At the r²SCAN level, MgSiB4 in Pmmm shows a density of electronic states g(E) within roughly 0.4 eV on either side of the Fermi level of 0.153 states/eV per atom and an energy difference ΔE with respect to the P6/mmm ordered configuration of -2.602 meV atom⁻¹. At the GGA-PBEsol level, Ta4Ru2NiAl9 in P4mm ((001) plane strained biaxially by -4.5%, remaining dimensions unchanged) shows a density of electronic states g(E) within roughly 0.4 eV on either side of the Fermi level of 0.609 states/eV per atom, an E_strained − E_unstrained of 78.88 meV atom⁻¹ and an average in-plane stress (tensile positive) of -21.06 GPa. According to GGA-PBEsol, PbTa2O6 (lead metatantalate) in P-31m has a θD from elastic constants of 315.4 K. According to HSE06+D3, HfSn4Se10 in P-3m1 (uniaxially strained by -3% along [1-100]) has a calculated minimum direct band gap of 1.624 eV, an E_strained − E_unstrained of 7.726 meV atom⁻¹ and a uniaxial normal stress (compression negative) of -3.264 GPa. At the MS2 level, H8N2ClF in F-43m (under 2.5 GPa pressure) shows an electron effective mass m* of 0.44 m₀. According to r²SCAN, Mn2CoMg in F-43m (remark: not the ground state) has a magnetic moment of 2.15 Bohr magnetons per atom. At the optB86b-vdW level, CaCl2 in Pnma shows a calculated band gap of 5.64 eV. In the lab, CaCl2 (Pnnm) shows a band gap of 10.5 eV (single crystal, XPS and quantum yield). According to HSE, InBi (indium bismuthide) in P4_2/mnm has a calculated band gap of 0.00 eV. According to M06-HF, Pb2Sn4Zn2SeS7 in P1 has a calculated minimum direct band gap of 5.994 eV. At the MS1 level, Ti4CuAl5 in P4/mmm (remark: doubtful: it includes the strain energy of another functional's geometry) shows a formation enthalpy of -0.41 eV atom⁻¹. According to HSE, SrAu2Ga2 in P4/nmm (under 2 GPa pressure) has a density of electronic states g(E) within roughly 0.2 eV on either side of the Fermi level of 0.368 states/eV per atom. According to SevenNet-0+D3(BJ) (machine-learned potential), Ga2SnI6 in R3 has a formation enthalpy of -0.81 eV atom⁻¹. According to OFR2, LaCo2 in Fd-3m ((001)-layered antiferromagnetic order) has a density of electronic states g(E) within roughly 0.2 eV on either side of the Fermi level of 1.248 states/eV per atom and a largest single-site spin moment (m_max) of 0.009 μB. At the rev-vdW-DF2 level, NbSBr2 in C2 shows a formation enthalpy of -1.07 eV atom⁻¹. According to r²SCAN-L, SrAsH in R3m ((0001) plane strained biaxially by +1.5%, remaining dimensions unchanged) has a calculated minimum direct band gap of 1.942 eV. At the rMS-RPBEl level, Ni12AlP3 in P4/mmm shows a density of electronic states g(E) within roughly 0.4 eV on either side of the Fermi level of 0.760 states/eV per atom. According to GGA-PBEsol, Co2WSi2 in I4/mmm (remark: without LO-TO splitting) has a top zone-centre optical mode of 585 1/cm. According to mTASK, AgAu3Al4O8 in R-3m has a directional harmonic mean hole mass ⟨1/mh*⟩⁻¹ of 0.378 m₀. According to SevenNet-0 (machine-learned potential), BaZrSn2O7 in C2 has a formation enthalpy of -2.27 eV atom⁻¹. At the GGA-PBEsol level, Hf4N3 in C2/m (remark: doubtful: two programs disagree under PBEsol) shows a formation enthalpy of -1.66 eV atom⁻¹. According to GGA-PBEsol, BaCrS2 in P4/nmm (spin-parallel state) has a magnetic moment of 0.99 Bohr magnetons per atom. At the GGA-PBEsol level, K2PtBr6 (potassium hexabromoplatinate(IV)) in P4/mnc shows a V/N of 29.6 A^3/atom. As measured, K2PtBr6 (Fm-3m) has a volume of 30.80 Å³/atom (diffraction). According to PET-OMAD-S (machine-learned potential), V2CrFe in Fm-3m (+4.5% shear strain between [110] and [001]) has an E_strained − E_unstrained of 5.552 meV atom⁻¹ and a shearing stress (τ) of 3.442 GPa. At the HSE level, Li2HPS4 in P1 (uniaxially strained by -1% along [100]) shows a calculated band gap of 3.69 eV. At the PET-OMat-S (machine-learned potential) level, Mo3InC2 in P6_3/mmc shows a bulk modulus K of 175 GPa. According to r²SCAN, Ta3As2 in P4/m has a V/N of 17.0 A^3/atom. At the SevenNet-0 (machine-learned potential) level, L21 FeCo2Ge shows a V/N of 11.8 A^3/atom. At the SevenNet-0 (machine-learned potential) level, CuO2F in C222_1 shows a formation enthalpy of -0.64 eV atom⁻¹. At the TM level, ordered Ti0.8Zr0.2Se2 in P-3m1 shows a calculated band gap of 0.00 eV. According to HSE06+D3, ordered GaTe0.125Se0.5S0.375 in P3m1 has a calculated minimum direct band gap of 1.104 eV. According to r²SCAN, Hf3Mn2Pd in P4/mmm (-1% biaxial strain in the (110) plane) (remark: doubtful) has an E_strained − E_unstrained of 2.928 meV atom⁻¹. According to r²SCAN, RuZn7 in Fm-3m (+2% strain along the [001] axis, no transverse cell relaxation) has a calculated band gap of 0.00 eV.